Calculations on monoclinic Pt5Pd3Si8 (Pm) (uniaxial strain ε = -1% along [001]) with GGA-PBEsol yield a unit-cell parameter a of 5.572 Å, a b-axis length of 3.580 Å, a c lattice constant of 11.81 Å, a density ρ of 10.71 g cm⁻³, an average nearest-neighbor distance ⟨dNN⟩ of 2.424 Å and a d_min(Pt–first shell) of 2.417 Å.
With GGA-PBEsol, we obtain for trigonal ReRu (P3m1) (biaxially strained by +3% in the (0001) plane) a unit-cell parameter a of 2.807 Å, a c lattice constant of 21.26 Å, a density ρ of 16.44 g cm⁻³, an average nearest-neighbor distance ⟨dNN⟩ of 2.658 Å, a d_min(Re–first shell) of 2.634 Å and a longest Re bond length in the first coordination shell of 2.807 Å.
With r²SCAN, we obtain for tetragonal divanadium hydride (I41/amd) a unit-cell parameter a of 5.853 Å, a c lattice constant of 6.668 Å, a density ρ of 5.983 g cm⁻³, an average nearest-neighbor distance ⟨dNN⟩ of 1.789 Å, a d_min(V–first shell) of 1.789 Å and a longest V bond length in the first coordination shell of 1.789 Å. In experiments on it, a = 6.035 Å (β1, tetragonal, neutron diffraction).
With GGA-PBEsol, we obtain for CaAuBi (F-43m) a unit-cell parameter a of 6.854 Å, a density ρ of 9.201 g cm⁻³ and an average nearest-neighbor distance ⟨dNN⟩ of 2.968 Å. Experimentally, CaAuBi (F-43m) has a = 6.851 Å (diffraction).
Calculations on trigonal ScGe2SbTe5 (P3m1) with rVV10 yield a unit-cell parameter a of 4.291 Å, a c lattice constant of 17.31 Å, a density ρ of 5.715 g cm⁻³ and an average nearest-neighbor distance ⟨dNN⟩ of 2.969 Å.
With GGA-PBEsol, we obtain for tetragonal La2RuAlO6 (P4/mmm) a unit-cell parameter a of 3.852 Å, a c lattice constant of 7.707 Å, a density ρ of 7.285 g cm⁻³, an average nearest-neighbor distance ⟨dNN⟩ of 2.061 Å, a d_min(Al–first shell) of 1.852 Å and a longest Al bond length in the first coordination shell of 1.926 Å.
Calculations on platinum (at 6 GPa) with r²SCAN yield a unit-cell parameter a of 3.916 Å, a density ρ of 21.57 g cm⁻³, an average nearest-neighbor distance ⟨dNN⟩ of 2.769 Å, a d_min(Pt–first shell) of 2.769 Å, a longest Pt bond length in the first coordination shell of 2.769 Å and a volume change of -2.050 %. Experimentally, Pt (fcc, Fm-3m) at ambient pressure has a = 3.92 Å and a density of 21.41 g/cm³ (293 K).
With GGA-PBEsol, we obtain for trigonal CrNiSe2 (P-3m1) (at 2.5 GPa) a unit-cell parameter a of 3.564 Å, a c lattice constant of 5.514 Å, a density ρ of 7.354 g cm⁻³ and an average nearest-neighbor distance ⟨dNN⟩ of 2.467 Å.